DFT results

| Formula | Symmetry | System | Theory | Volume [Å³/atom] | expt. |
|---|---|---|---|---|---|
| NiAl9 | P-6m2 | - | r²SCAN | 15.2 | - |
| In3GaSe3S | P3m1 | - | LDA | 26.3 | - |
| ordered Sn$_{0.25}$Si$_{0.75}$ | Fmm2, no. 42 | ε$_{biax}$ = -1.5% in the (010) plane | GFN1-xTB (tight binding) | 25.1 | - |
| rock-salt AgCl | Fm-3m | -0.5% biaxial strain in the (001) plane | PBEsol+D3(BJ) | 19.6 | unstrained AgCl (Fm-3m): volume 21.33 Å³/atom (diffraction) |
| Ga3 Te1 | Fm-3m, no. 225 | - | LDA | 20.7 | - |
| ordered In$_{0.5}$Al$_{0.5}$Sb | R3m, no. 160 | - | PET-OMAD-S (machine-learned potential) | 31.8 | - |
| Be2 Nb1 Si2 Y1 | P-3m1, no. 164 | ε$_{biax}$ = -1% in the (0001) plane | MACE-MPA-0 (machine-learned potential) | 14.7 | - |
| bismuth oxysulfide | I4/mmm, no. 139 | - | MACE-MPA-0 (machine-learned potential) | 17.9 | - |
| GeSi9 | R3m | -0.75% biaxial strain in the (0001) plane | Tersoff (force field) | 20.1 | - |
| ReO3 | P6322 | +3% biaxial strain in the (0001) plane | RPBE | 12.5 | unstrained ReO3 (Pm-3m): volume 13.02 Å³/atom (diffraction) |
| Cr1 Hf1 N3 Ti1 | P3m1, no. 156 | ε$_{biax}$ = +1% in the (0001) plane | PBE | 10.2 | - |
| B2 nickel monoaluminide | Pm-3m, no. 221 | - | MS2 | 11.7 | volume 11.96 Å³/atom (diffraction) |
| Cu1 Sb1 Sr1 | P6$_3$/mmc, no. 194 | -2% uniaxial deformation along [0001] | PBE | 26.3 | - |
| α-titanium | - | - | GFN1-xTB (tight binding) | 18.3 | volume 17.66 Å³/atom (diffraction) |
| Nb1 O8 Ta1 Y2 | C2, no. 5 | -0.75% uniaxial deformation along [001] | PBEsol | 12.0 | - |
| lithium orthogermanate | Cmcm, no. 63 | - | PBEsol | 9.6 | volume 9.60 Å³/atom (diffraction) |